Q: What does HSE06 hybrid DFT give for Tb₄As₂Se₃ (space group Cm, No. 8) (remark: 4f levels left out)?
A: The calculated least direct gap is 1.07 eV and the calculated band gap with spin-orbit coupling is 0.49 eV.

Task: estimate the r2SCAN meta-GGA result for the hydrogen interstitial in LaPdGa (space group Pnma, No. 62).
Answer: binding energy of one added H atom 0.18 eV, volume that one added H atom takes up 4.3 Å³ and change of the cell's net moment with one H atom added 0.00 μB

Task: estimate the r2SCAN meta-GGA result for the Ti₅Re₃Ru (112̄0) surface (space group P3m1, No. 156) (remark: on (11−20), next to Ti).
Answer: barrier to splitting gaseous CH4 in r2SCAN 0.33 eV and transition-state energy for splitting CH4 in r2SCAN 0.33 eV

Task: estimate the HSE06 hybrid DFT result for NaLiMgSiTe₄ (space group Pc, No. 7).
Answer: energy of formation -0.74 eV per atom

Task: estimate the r2SCAN meta-GGA result for Ba₃Ca₂Si₂N₆ (space group C2/c, No. 15).
Answer: bulk modulus 83 GPa

Q: What does r2SCAN+rVV10 give for the LiAl₂Te₄ (011̄1) surface (space group P3̄m1, No. 164) (remark: perhaps lowered by a distortion)?
A: The surface energy is 0.16 J/m².

Q: What does HSE06 hybrid DFT give for Ca₃PoO₆ (space group R3̄, No. 148)?
A: The calculated least direct gap is 3.56 eV and the calculated band gap with spin-orbit coupling is 3.27 eV.

Q: What does HSE06 hybrid DFT give for MgSi₂C₂ (space group R3̄m, No. 166)?
A: The calculated band gap is 0.87 eV.

Task: estimate the r2SCAN meta-GGA result for the hydrogen interstitial in W₂Os₅SiB₂ (space group P4/mbm, No. 127).
Answer: binding energy of one added H atom -0.77 eV, volume that one added H atom takes up 3.1 Å³ and change of the cell's net moment with one H atom added 0.00 μB

Task: estimate the HSE06 hybrid DFT result for Li₂Mg₅BeIn₂Te₁₀ (space group P1, No. 1).
Answer: calculated band gap with spin-orbit coupling 2.38 eV

Task: estimate the r2SCAN+rVV10 result for the Pt₂Cu (102) surface (space group Pnma, No. 62).
Answer: work function 5.35 eV

Q: What does r2SCAN+rVV10 give for Cd₂ZnBeS₄ (space group I4̄, No. 82)?
A: The calculated band gap is 2.48 eV.

Task: estimate the r2SCAN+rVV10 result for Ca₃La₂Ni₆ (space group R3̄m, No. 166) (remark: the magnetic order is undecided).
Answer: largest atomic moment 0.38 μB, magnetisation 0.00 T, size of the spin polarisation at Fermi level 0.00 % and lead of parallel spins over the best other order -5 meV per magnetic atom

Q: What does r2SCAN meta-GGA give for Mg₂Fe₃Ni₉P₇ (space group P6̄, No. 174)?
A: The density is 6.48 g/cm³, the energy above competing phases is 6 meV/atom, the cohesive energy is 4.48 eV/atom and the states at Fermi level is 0.38 per eV per atom.

Task: estimate the r2SCAN+rVV10 result for Th₃N₃BrF₂ (space group R3̄m, No. 166).
Answer: density 8.58 g/cm³, energy above competing phases 60 meV/atom and cohesive energy 6.89 eV/atom

Q: What does r2SCAN meta-GGA give for NaCa₃GdPd₁₁O₁₆ (space group Cm, No. 8)?
A: The density is 7.39 g/cm³, the energy above competing phases is 23 meV/atom and the cohesive energy is 4.62 eV/atom.

Q: What does r2SCAN meta-GGA give for Li2BaPt3 (space group P6/mmm)?
A: The bulk modulus is 93 GPa.

When CuBS2 (I-42d) is measured, the optical gap is 3.61 eV (at an unstated temperature, by diffuse reflectance, on a powder).
Task: estimate the r2SCAN+rVV10 result for CuBS2 (space group P41212).
Answer: calculated band gap 1.94 eV

Experiment gives PbPtF6 (BaGeF6 type, R-3m) a density of 7.98 g/cm³ (powder).
Task: estimate the r2SCAN+rVV10 result for PbPtF₆ (space group R3̄, No. 148).
Answer: density 8.39 g/cm³, energy above competing phases -145 meV/atom and cohesive energy 3.85 eV/atom

Q: What does HSE06 hybrid DFT give for silicon disulfide (space group I4̄2d, No. 122)?
A: The net moment is 0.00 μB per atom.

Q: What does HSE06 hybrid DFT give for Nd₁₀SiO₄(AsO₄)₉ (space group I4̄, No. 82) (remark: 4f levels left out)?
A: The calculated band gap is 1.11 eV.

Task: estimate the HSE06 hybrid DFT result for MnPd₁₅Se₃₁I (space group P1, No. 1).
Answer: calculated band gap 0.00 eV

Task: estimate the HSE06+D3 result for BiSbSe₃ (space group Pnma, No. 62).
Answer: calculated least direct gap 1.27 eV, calculated band gap with spin-orbit coupling 0.86 eV, density 7.24 g/cm³ and energy above competing phases -2 meV/atom

Task: estimate the r2SCAN+rVV10 result for Rb₂SrB₃CN₂ (space group P1, No. 1).
Answer: volume 26.3 Å³ per atom

Task: estimate the r2SCAN meta-GGA result for Gd₁₆Si₈O₃₇ (space group P1, No. 1) (remark: the magnetic order is undecided).
Answer: largest atomic moment 6.87 μB, magnetisation 0.20 T and lead of parallel spins over the best other order -2 meV per magnetic atom

Task: estimate the HISS result for ScIn₅GaAl₅O₁₈ (space group Cm, No. 8).
Answer: calculated band gap by HISS 5.53 eV

Task: estimate the DFT (PBEsol) result for monoclinic barium orthotitanate.
Answer: shear modulus 31 GPa and Young's modulus 82 GPa

Task: estimate the r2SCAN meta-GGA result for AgCu₅Pt₆O₁₂ (space group P2/m, No. 10).
Answer: largest atomic moment 0.58 μB, magnetisation 0.00 T and size of the spin polarisation at Fermi level 0.00 %

Task: estimate the r2SCAN+rVV10 result for Sc6Ge7Br (space group Pmmn).
Answer: density 5.10 g/cm³, energy above competing phases 39 meV/atom, cohesive energy 4.84 eV/atom and states at Fermi level 0.43 per eV per atom

Task: estimate the r2SCAN meta-GGA result for Li2CuAl3Ge6N12 (space group Pc).
Answer: net moment 0.00 μB per atom

Task: estimate the HSE06 hybrid DFT result for TiAl₈C₇ (space group R3̄m, No. 166).
Answer: calculated least direct gap 0.84 eV

Task: estimate the r2SCAN meta-GGA result for the Na₂Ba₄(O₂)₅ (101̄) surface (space group C2/m, No. 12).
Answer: surface energy 0.45 J/m²